First-principles data

Fe1 Mn1 Na1 O4 in Pc | r2SCAN+U | volume 12 Å³ per atom
Be1 Pt2 Si1 Ti2 in Pmc21, ISPIN = 1 | r2SCAN+rVV10 | volume 14 Å³ per atom
Ca2 Fe1 Ir1 O6 in P21/c | r²SCAN | volume 11 Å³ per atom
Li4HgS3 in P4/mmm | r²SCAN | volume 22 Å³ per atom
Br1 F1 Yb1 in P4/nmm | r2SCAN+D4 | volume 20 Å³ per atom
Li1 N2 Pa1 in I41/amd | r²SCAN | volume 14 Å³ per atom
Au1 C1 Na1 O3 in C2/c | r²SCAN | volume 14 Å³ per atom
Cl2 O1 Pd2 in I41/amd | r²SCAN | volume 20 Å³ per atom
chalcopyrite BeSnAs2 | HSE06 | volume 22 Å³ per atom
B6 Os1 Re1 in Imm2 | PBE | volume 8 Å³ per atom
Au2 Cs2 Se3 in C2/c | PBE | volume 37 Å³ per atom; vs measured: volume = 33.66 Å³/atom (diffraction)
Al1 Fe2 Mn1 in I4/mmm | r²SCAN | volume 13 Å³ per atom
Mo1 O4 P1 in P4122 | r2SCAN+U | volume 11 Å³ per atom
Cs5 Fe2 O6 in C2/m | r2SCAN+rVV10 | volume 24 Å³ per atom
CoMnFeO4 in Pnma | r2SCAN+U | volume 11 Å³ per atom
monoclinic Cr5Te8 | PBE | volume 25 Å³ per atom